Computed values

PBEsol predicts that WMoN2 (P-3m1, trigonal) (under biaxial strain of +1% in the (10-10) plane) has a calculated VBM–CBM gap of 0.00 eV.

HSE06 gives W2SeTe3 (P-6m2, hexagonal) (P3m1 site ordering, fraction of unlike pairs = 0%) a calculated VBM–CBM gap of 0.51 eV.

HSE06 gives InGaAs2 (P3m1) a calculated VBM–CBM gap of 0.16 eV. In the lab, Ga0.5In0.5As (alloy, F-43m) shows a band gap of 0.72 eV (polycrystal, 300 K, direct, n = 5e16 to 2.5e18 cm-3, photoconductivity).

HSE06@PBE gives beta-cristobalite SiO2 (Fd-3m, cubic) a calculated VBM–CBM gap of 7.17 eV. Measurements on SiO2 (phase not stated) find a band gap of 9.0 eV (300 K).

LDA gives β-GaSe (P63/mmc, hexagonal) a calculated VBM–CBM gap of 0.82 eV. Experimentally, GaSe (P63/mmc) has a band gap of 2.0 eV.

HSEsol predicts that HfZrO4 (Pmmn, orthorhombic) has a calculated VBM–CBM gap of 5.77 eV.

PBEsol gives Al3PAsSb (P3m1) a calculated VBM–CBM gap of 0.41 eV.

mBJ predicts that Mg2SiGeO6 (Cm, monoclinic) has a calculated VBM–CBM gap of 4.94 eV.